First-principles data

DFT-r2SCAN run on TiV15O24 (P1, #1), (010) facet, terminated by a half layer of O, with a half layer of V, a half layer of O, 2 V, 2 O, 2 O, 2 V, 2 O, 2 V, 2 O, 2 O, 2 V, 2 O and 2 V beneath finished: work function = 3.9 eV
DFT-r2SCAN run on MgB (R-3m, #166), (10-11) facet, B-terminated, with B beneath finished: work function = 4.2 eV
DFT-r2SCAN run on Cu4NiSi2S7 (P1), (102) surface, ending in Cu2.5NiSi2 (out of Cu4NiSi2) over 7 S finished: work function = 4.9 eV
DFT-r2SCAN run on C15 SrPd2, (110) facet, SrPd-terminated, with Pd beneath finished: work function = 2.8 eV
DFT-r2SCAN run on Zr8Si (I4/mmm, #139), (101) facet, terminated by a half layer of Zr, with Zr2Si beneath finished: work function = 3.5 eV
DFT-r2SCAN run on spinel Ni3O4, (311) facet, terminated by O (out of 3 O), with Ni beneath finished: work function = 5.8 eV
DFT-r2SCAN run on Mg2Pd4Ga3 (C2/m, #12), (113) facet, Mg2Pd4Ga3-terminated, with Mg2Pd4Ga3 beneath finished: work function = 4.4 eV
DFT-r2SCAN run on Nb2Co21B6 (Fm-3m), (100) surface, ending in half a plane of Nb over B finished: work function = 3.9 eV
DFT-r2SCAN run on NdNi2Si2 (I4/mmm), (103) surface, ending in Ni over Si finished: work function = 3.9 eV
DFT-r2SCAN run on Ga2SbP (I-42d, #122), (101) facet, Sb-terminated, with Ga beneath finished: work function = 4.4 eV
DFT-r2SCAN run on SrIn4 (C2/m), (001) surface, ending in In over In and Sr finished: work function = 4.1 eV
DFT-r2SCAN run on Y6Ru2In (Immm, #71), (100) facet, Y-terminated, with Y and Y2Ru2In beneath finished: work function = 2.7 eV
DFT-r2SCAN run on Ca5AuZn2 (I4/mcm), (101) surface, ending in Ca over Ca and Zn finished: work function = 2.7 eV
DFT-r2SCAN run on cubic SrRuO3, (221) facet, RuO2-terminated, with SrO beneath finished: work function = 4.8 eV [experimental value: SrRuO3 (perovskite, Pnma): work function 5.2 eV]
DFT-r2SCAN run on CsCl-type NiAl, (100) facet, terminated by a half layer of Al, with Ni beneath finished: work function = 4.1 eV [experimental value: NiAl (CsCl structure (B2), Pm-3m): work function 4.81 eV ((110) face, photoemission low-energy cutoff)]
DFT-r2SCAN run on IrPdB (Fdd2, #43), (111) facet, Pd-terminated, with Pd and Pd beneath finished: work function = 4.7 eV
DFT-r2SCAN run on Sr4Cu3Mn2O4S4 (Ibam, #72), (011) facet, Mn-terminated, with S beneath finished: work function = 3.7 eV
DFT-r2SCAN run on A15 Nb3Ga, (100) facet, Nb2Ga-terminated, with Nb beneath finished: work function = 4.1 eV
DFT-r2SCAN run on HfCoSi (Pnma, #62), (101) facet, Hf2Si-terminated, with Co beneath finished: work function = 3.6 eV
DFT-r2SCAN run on C12A7 electride (Ca6Al7O16), (110) facet, O-terminated, with Ca2Al beneath finished: work function = 3.2 eV [experimental value: Ca6Al7O16 (I-43d): work function 2.4 eV (electride C12A7:e-)]
DFT-r2SCAN run on L12 PdCu3, (100) facet, PdCu-terminated, with 2 Cu beneath finished: work function = 4.9 eV
DFT-r2SCAN run on Li2AgSn (F-43m, #216), (100) facet, terminated by a half layer of LiAg, with LiSn beneath finished: work function = 3.4 eV
DFT-r2SCAN run on BaGdO2 (R-3m, #166), (01-12) facet, terminated by a half layer of BaGd, with O beneath finished: work function = 2.7 eV
DFT-r2SCAN run on Sc5SiTe4 (I4/m, #87), (110) facet, Te-terminated, with Sc and Te beneath finished: work function = 3.3 eV